DFT results

1. rutile GeO₂ (space group P4₂/mnm): DFT (PBEsol) static permittivity 14.1; vs experiment: static permittivity 14.5 (single crystal, in the basal plane, infrared reflectance)
2. Sr4PbTe5 (space group I4/m): DFT (PBEsol) static permittivity 24.7
3. Ra3Sr3SO5 (space group Cm): DFT (PBEsol) static permittivity 21.2
4. MgAs₂O₆ (space group C2/m), on the lattice of MgV2O6: DFT (PBEsol) static permittivity 11.1
5. cesium potassium zinc selenide (CsK₃Zn₂Se₄) (space group Cm): DFT (PBEsol) static permittivity 9.4
6. gamma-TeO2 (space group P212121): DFT (PBEsol) static permittivity 17.5; vs experiment: TeO2 (P41212): static permittivity 23.4 (single crystal, 298 K)
7. Li2YO6I (space group R-3): r2SCAN meta-GGA static permittivity 12.9
8. ScAgSe2 (space group R3m), -1.5% uniaxial strain along [0001]: DFT (PBEsol) static permittivity 19.2